First-principles data

Within DFT-r2SCAN, Fe₃Si₄ [#139] is found to have a volume of 11 Å^3/atom.

HfCuSiP [P4/nmm] was studied in DFT-PBEsol, where its volume equals 15 Å^3/atom.

Within rVV10, ordered BiSeI₀.₂₅Br₀.₇₅ [#8] is found to have a volume of 33 Å^3/atom.

Within DFT-PBEsol, GaFe [#221] is found to have a volume of 12 Å^3/atom. In the lab, GaFe (R-3m) shows a volume of 13.33 Å³/atom (diffraction).

Within PET-OMat-S+D3(BJ) (machine-learned potential), Sn₃Zr₂S₄Se₆ [#156] is found to have a volume of 24 Å^3/atom.

Cd₇S₆Se [#160] was studied in DFT-PBEsol, where its volume equals 25 Å^3/atom.

HgMg₂SeTe₂ [#1] was studied in PET-OMat-S (machine-learned potential), where its volume equals 33 Å^3/atom.

PtZrS₃Te [#156] was studied in DFT (LDA), where its volume equals 21 Å^3/atom.

NiCuGe₃O₈ [#8] (-1.5% biaxial strain in the (100) plane) was studied in DFT-HSE06, where its volume equals 10 Å^3/atom.

Within HSEsol+SOC, NiPtGeSi [#31] is found to have a volume of 14 Å^3/atom.

CuMg [#123] was studied in DFT-PBEsol, where its volume equals 15 Å^3/atom.

Hf₄C₂AsTe [#187] was studied in SevenNet-l3i5 (machine-learned potential), where its volume equals 17 Å^3/atom.

Within PET-OMAD-S (machine-learned potential), L12 titanium trialuminide is found to have a volume of 15 Å^3/atom.

Within DFT (LDA), Ge₂Si₂C [#160] (+1.2% biaxial strain in the (0001) plane) is found to have a volume of 16 Å^3/atom.

tungsten diboride [#65] was studied in DFT-HSE06, where its volume equals 9 Å^3/atom. Experimentally, WB2 (P6/mmm) has a volume of 8.03 Å³/atom (diffraction).

fluorine [#166] (at 1 GPa) was studied in HSE06+D3 (remark: doubtful: two programs disagree under rVV10), where its volume equals 14 Å^3/atom.

Within PET-OMat-S (machine-learned potential), Ir₃Mg [#44] (at 6 GPa) is found to have a volume of 14 Å^3/atom.

thortveitite-type indium germanate [#12] was studied in GAM, where its volume equals 14 Å^3/atom. Experiment gives it a volume of 12.73 Å³/atom (300 K, diffraction).

Within HISS, CuRh₂W [#139] is found to have a volume of 13 Å^3/atom.

TaHf₂Se₄Te₂ [#156] (-0.5% uniaxial strain along [1-100]) was studied in r²SCAN+D3(BJ)-ATM, where its volume equals 26 Å^3/atom.

Within DFT-r2SCAN, Ni2Cu2Al [I4/mmm] (+1% biaxial strain in the (001) plane) is found to have a volume of 11 Å^3/atom.

Ag₂BaGeS₄ [#23] was studied in DFT-r2SCAN, where its volume equals 24 Å^3/atom. When Ag2BaGeS4 (I-42m) is measured, the volume is 23.36 Å³/atom (diffraction).

Within rev-vdW-DF2, PbLi₂GeS₄ [#121] is found to have a volume of 21 Å^3/atom.

Within DFT-PBEsol, MoCu2 [R-3m] is found to have a volume of 13 Å^3/atom.

silicon [#11] (at 8 GPa) was studied in DFT-r2SCAN, where its volume equals 19 Å^3/atom. When Si (Fd-3m) at ambient pressure is measured, the volume is 20.02 Å³/atom (diffraction).

Within DFT (LDA), Au₂RhRu [#119] is found to have a volume of 15 Å^3/atom.

Within DFT (LDA), chalcopyrite AGSe is found to have a volume of 24 Å^3/atom. Experiment gives it a volume of 24.42 Å³/atom (diffraction).

chromium trichloride [#167] was studied in DFT-HSE06, where its volume equals 21 Å^3/atom. As measured, CrCl3 (P3212) has a volume of 22.60 Å³/atom (diffraction).

Within DFT-r2SCAN, monoclinic silver(I) carbonate (at 8 GPa) is found to have a volume of 11 Å^3/atom. Experiment gives Ag2CO3 (P21/m) at ambient pressure a volume of 12.57 Å³/atom (diffraction).

LaRuGa5 [P4/mmm] was studied in DFT-r2SCAN, where its volume equals 20 Å^3/atom.

Within DFT-r2SCAN, CuCdVO4 [Cmcm] is found to have a volume of 12 Å^3/atom. Experiment gives it a volume of 12.72 Å³/atom (diffraction).

Within r²SCAN+D3(BJ)+SOC, monoclinic SiAs [C2/m] is found to have a volume of 23 Å^3/atom.